Simulation summary

[PET-OMAD-S (machine-learned potential)] marcasite-type RuSb2 in Pnnm: V/N = 21.0 Å³ per atom; vs experiment: volume = 21.05 Å³/atom (diffraction)
[PBE] LiBGeO4 in I-4, no. 82: lowest q = 0 optical phonon frequency ν_opt (minus sign if imaginary) = 231.1 cm⁻¹, mean high-frequency relative permittivity = 3.030, static refractive index n(0) averaged over directions = 1.741, birefringence Δn (n_e − n_o) = 0.016; vs experiment: refractive index = 1.6914 (at 589 nm, greatest principal value)
[AM05] Zn4Te3S in Cm, no. 8: direction-averaged hole mass m_h (harmonic mean) = 0.235 m₀
[PBEsol] PdInAl in F-43m, no. 216: V/N = 19.3 Å³ per atom
[PBEsol] GeSiO4 in Cmmm, no. 65, (100) in-plane biaxial strain of -2%: lowest q = 0 optical phonon frequency ν_opt (minus sign if imaginary) = 167.9 cm⁻¹, mean high-frequency relative permittivity = 3.775
[PET-OMat-S (machine-learned potential)] Al6NP2As3 in P3m1, no. 156: V/N = 20.3 Å³ per atom
[PBE+D3(BJ)] InGa4P5 in R3m, no. 160: computed band-gap energy = 1.25 eV
[PBE] TaW2ReSe8 in Pmm2, no. 25, -0.8% strain applied along the [001] axis: N(E) within ~0.4 eV of E_F = 0.367 states/eV per atom
[WC] Nb3SnSe2S6, sheet (remark: doubtful): N(E) within ~0.2 eV of E_F = 0.452 states/eV per atom
[PBE+U] BaSr2Ni6O12 in P-6, no. 174: lattice parameter a = 9.408 Å, cell length c = 3.129 Å
[PBE] Mg4HfSnO8 in P2/m: average of the 6 shortest interatomic distances from the Mg site = 2.168 Å
[r²SCAN] benitoite (BaTiSi3O9), (10-10) in-plane biaxial strain of -1%: E_strained − E_unstrained = 2.150 meV/atom, average in-plane stress (σ_xx + σ_yy)/2 (tensile > 0) = -2.391 GPa
[PBEsol] W3TiSi8 in Immm, no. 71: theoretical density = 8.471 g cm⁻³, average distance from each atom to its closest neighbor = 2.602 Å, lattice parameter a = 4.528 Å, b = 7.881 Å, cell length c = 9.053 Å, average of the 10 shortest interatomic distances from the Ti site = 2.606 Å
[PBE+D3(BJ)] Mg5Cd2O7 in C2/m, no. 12, (001) in-plane biaxial strain of -1%: computed E_g (direct) = 2.554 eV
[PBEsol+D3(BJ)] MgZn3Cd2O6 in Cm, no. 8, (100) in-plane biaxial strain of +2%: computed band-gap energy = 0.46 eV
[r²SCAN] PbCd3Te4 in R3m, no. 160: V/N = 38.1 Å³ per atom
[PBEsol] Ni3Zn3GaSb in Amm2, no. 38: longest Ga–X distance (X = first-shell neighbor) = 2.898 Å
[PET-MAD-S 1.6 (machine-learned potential)] PtPdAu2 in P2/m, no. 10, -1.5% strain applied along the [100] axis: V/N = 16.2 Å³ per atom
[LDA] IrPt2PdSi4 in Pm, no. 6, +3% strain applied along the [001] axis: N(E) within ~0.2 eV of E_F = 0.257 states/eV per atom
[PET-OMat-S+D3(BJ) (machine-learned potential)] IrSbTe in Pca21: V/N = 21.9 Å³ per atom
[PBE+D3(BJ)] Hf2S3Se in P3m1, no. 156: effective mass of electrons = 0.54 m₀
[optB88-vdW] HfZrS4, 2D slab (remark: doubtful): effective mass of electrons = 0.41 m₀
[rev-vdW-DF2] CuCrNI in R3m, no. 160 (remark: not the ground state): V/N = 17.6 Å³ per atom
[optB88-vdW] PbSnO2Se in I4mm, no. 107, fixed PbSnO2S cell: computed band-gap energy = 0.00 eV
[PBE] TaV2WCN3 in P3m1, no. 156: theoretical density = 11.05 g cm⁻³, average distance from each atom to its closest neighbor = 2.123 Å, lattice parameter a = 2.848 Å, cell length c = 11.14 Å, average of the 6 shortest interatomic distances from the W site = 2.185 Å
[SevenNet-0 (machine-learned potential)] Pb2SnTiO6 in P4/mmm: V/N = 13.3 Å³ per atom
[PET-OMat-S (machine-learned potential)] bcc Fe in Im-3m, no. 229: V/N = 11.4 Å³ per atom; vs experiment: volume = 11.64 Å³/atom (10 K, diffraction)
[AM05] CoNiSnSi in P4mm, no. 99, (001) in-plane biaxial strain of -0.5% (remark: doubtful): N(E) within ~0.2 eV of E_F = 0.553 states/eV per atom
[PBE] GaAlN2 in P3m1, no. 156, (11-20) in-plane biaxial strain of -1.5% (remark: without LO-TO splitting): top zone-centre optical mode = 706 cm⁻¹
[LDA] CdSe in P63mc, no. 186: V/N = 27.3 Å³ per atom
[rigid-ion Morse (force field)] SnSi2O6 in C2, no. 5, (100) in-plane biaxial strain of -2.4%: E_strained − E_unstrained = 2.930 meV/atom, average in-plane stress (σ_xx + σ_yy)/2 (tensile > 0) = -1.394 GPa
[PBE] ZrSiO4 in P21: V/N = 10.3 Å³ per atom; vs experiment: ZrSiO4 (I41/amd): volume = 10.94 Å³/atom (diffraction)